orthorhombic ZrTiIr in Imma by r2SCAN meta-GGA → volume 17.5 Å³ per atom
cubic YLaAl4 in F-43m by r2SCAN meta-GGA → volume 21.3 Å³ per atom
Sc8Ge2N2Se3S in C2/m by DFT (PBEsol) → volume 17.4 Å³ per atom
orthorhombic copper metagermanate by rev-vdW-DF2 → volume 12.1 Å³ per atom [experiment: volume 11.95 Å³/atom (diffraction)]